DFT results

r²SCAN gives Ti$_2$Cu (I4/mmm, #139) a density of states within about 0.2 eV of the Fermi level of 0.469 states/eV per atom, a mean Fermi velocity of 3.609 10⁵ m/s, a Drude plasma energy (mean over directions) of 3.541 eV, a Drude plasma energy (in the basal plane) of 3.680 eV, a Drude plasma energy (along c) of 3.246 eV and a resistivity times mean free path, ρλ (mean over directions) of 16.87 10⁻¹⁶ Ω m².
GGA-PBEsol gives In$_2$Ga$_3$Sb$_5$ (I$\bar{4}$m2, #119) a volume of 30.9 Å³/atom.
GGA-PBEsol predicts that Ba$_3$ZnO$_4$ (R$\bar{3}$c, #167) has a hole mass (harmonic mean over directions) of 0.990 m_e, a shear modulus (Hill average) of 34.21 GPa, a Young's modulus (Hill average) of 89.66 GPa, an elastic constant C11 of 141.0 GPa, an elastic constant C12 of 61.33 GPa and an elastic constant C13 of 52.59 GPa.
GGA-PBEsol gives Ca$_2$PtO$_4$ (Cmmm, #65) a lowest optical phonon at the zone centre (negative if imaginary) of 117.2 cm⁻¹, a mean electronic relative permittivity of 4.380 and a long-wavelength refractive index (mean over directions) of 2.093.
HSE gives ZrPd$_2$Ga (Fm$\bar{3}$m, #225) a density of states within about 0.2 eV of the Fermi level of 0.495 states/eV per atom and a mean Fermi velocity of 5.349 10⁵ m/s.
GGA-PBEsol gives Rb$_2$SrMgBi$_2$ (P$\bar{4}$m2, #115) an energy of formation of -0.58 eV/atom.
SG4 predicts that NaIrTe$_2$ (P$\bar{3}$m1, #164) has an energy of formation of -0.45 eV/atom.
HSE predicts that CsSnF$_2$Br (Cm, #8) (under uniaxial strain of -0.75% in the [010] direction) has a calculated smallest direct gap of 3.797 eV.
HSE03 gives SrMgAgSn$_2$ (I$\bar{4}$m2, #119) (under uniaxial strain of +3% in the [001] direction) a density of states within about 0.2 eV of the Fermi level of 0.208 states/eV per atom, an energy relative to the unstrained cell of 5.664 meV/atom and a uniaxial stress, positive in tension of 2.251 GPa.
r²SCAN gives Sr$_2$TlInBr$_5$Cl (P1, #1) (remark: without LO-TO splitting) a top optical phonon of 209 cm-1.
SevenNet-l3i5 (machine-learned potential) gives Sr$_2$Pt$_2$GaGe (P4mm, #99) (remark: doubtful: it relaxed to a cell whose proportions differ from the given one's by over 8%; without LO-TO splitting) a top optical phonon of 185 cm-1.
r²SCAN predicts that ZnSe (Cm, #8) has a volume of 22.7 Å³/atom. Experimentally, ZnSe (F-43m) has a volume of 22.55 Å³/atom (diffraction).
GGA-PBEsol predicts that BaAgBiTe$_3$ (P2$_1$/m, #11) has a mean electron mass of 0.21 m_e.
r²SCAN predicts that MgLu$_2$HfO$_6$ (R3, #146) has a calculated band gap of 5.17 eV.
HSE gives PdPtSi (F$\bar{4}$3m, #216) a calculated band gap of 0.00 eV.
HSE gives TiOsGa$_2$ (F$\bar{4}$3m, #216) a density of states within about 0.2 eV of the Fermi level of 0.069 states/eV per atom.